When monoclinic Lu2InSn3O6 (lutetium indium tin oxide) (C2/m) (ε_biax = -2% in the (010) plane) is calculated with GGA-PBEsol, the lowest optical phonon at the zone centre (negative if imaginary) is 38.95 cm⁻¹. We ran MACE-MPA-0 (machine-learned potential) on cubic Ni-Zn compound Ni7Zn (Fm-3m) and found that its lowest optical phonon at the zone centre (negative if imaginary) is 123.5 cm⁻¹. When alpha-PtTi is calculated with r²SCAN, the lowest optical phonon at the zone centre (negative if imaginary) is 69.73 cm⁻¹. When cubic Zr-Au-Ag compound Zr6AuAg (Pm-3) is calculated with EAM (force field), the lowest optical phonon at the zone centre (negative if imaginary) is 49.86 cm⁻¹. We ran PET-OMat-S+D3(BJ) (machine-learned potential) on monoclinic ZrHf2S2Se4 (C2/m) (ε_biax = -3% in the (001) plane) and found that its lowest optical phonon at the zone centre (negative if imaginary) is 57.92 cm⁻¹. When trigonal SrRu2O6 (strontium ruthenium oxide) (P-31m) is calculated with GGA-PBEsol, the lowest optical phonon at the zone centre (negative if imaginary) is 106.6 cm⁻¹. We ran r²SCAN+D3(BJ) on tungstenite (WS2) (P63/mmc) (ε_[11-20] = +2.25%, uniaxial) and found that its lowest optical phonon at the zone centre (negative if imaginary) is 25.17 cm⁻¹, its mean lattice thermal conductivity at 300 K is 124.7 W/(m K), its lattice thermal conductivity across the c axis at 300 K is 185.2 W/(m K) and its mean lattice thermal conductivity at 300 K with a single isotope of each element is 168.9 W/(m K). In experiments on unstrained WS2 (P63/mmc), the thermal conductivity is 53 W/(m K) (bilayer) and the thermal conductivity is 124 W/(m K) (in the basal plane, 295 K). When CrMn2Ga (Fm-3m) (+2.4% biaxial strain in the (001) plane) is calculated with PET-OMat-S (machine-learned potential), the lowest optical phonon at the zone centre (negative if imaginary) is 135.1 cm⁻¹. When monoclinic KAgZn3O4 (potassium silver zinc oxide) (Cm) (ε_biax = +0.8% in the (010) plane) is calculated with GGA-PBEsol, the lowest optical phonon at the zone centre (negative if imaginary) is -74.96 cm⁻¹. We ran SevenNet-l3i5 (machine-learned potential) on rhombohedral BaIn2SnO6 (barium indium tin oxide) (R3) and found that its lowest optical phonon at the zone centre (negative if imaginary) is 85.90 cm⁻¹. When tetragonal CaSr3S4 (calcium strontium sulfide) (P4/mmm) is calculated with r²SCAN, the lowest optical phonon at the zone centre (negative if imaginary) is 65.25 cm⁻¹, the mean electronic relative permittivity is 4.346, the long-wavelength refractive index (mean over directions) is 2.085 and the birefringence (extraordinary less ordinary index) is 0.001. We ran r²SCAN on orthorhombic HfSeH2 (Pmn21) and found that its lowest optical phonon at the zone centre (negative if imaginary) is 81.23 cm⁻¹. We ran r²SCAN on orthorhombic V-Pd compound V4Pd (Fmmm) and found that its lowest optical phonon at the zone centre (negative if imaginary) is 21.12 cm⁻¹. We ran PET-MAD-S 1.6 (machine-learned potential) on hexagonal CsIrSe2 (cesium iridium selenide) (P63/mmc) and found that its lowest optical phonon at the zone centre (negative if imaginary) is 29.14 cm⁻¹. We ran PET-OMat-S (machine-learned potential) on La4CuIn3 (Pmm2) (-1% uniaxial strain along [010]) and found that its lowest optical phonon at the zone centre (negative if imaginary) is 20.03 cm⁻¹. We ran GFN1-xTB (tight binding) on monoclinic SnGeSi (C2/m) (ε_biax = -1.6% in the (100) plane) and found that its lowest optical phonon at the zone centre (negative if imaginary) is 45.48 cm⁻¹.